{"formula": "cubic barium titanium oxide", "xc": "DFT-PBE", "isotropic Poisson ratio (VRH)": 0.230, "longitudinal acoustic velocity (polycrystalline average) [km s⁻¹]": 7.172, "transverse elastic wave velocity in the polycrystal [km s⁻¹]": 4.246, "Debye characteristic temperature from elastic data [K]": 593.6, "measured": "BaTiO3 (P4mm): Poisson's ratio = 0.31 (polycrystal), longitudinal speed of sound = 5.47 km/s (thickness mode of piezoelectric plate), transverse speed of sound = 3160 m/s (298 K, poled ceramic, constant D (piezoelectrically stiffened))"}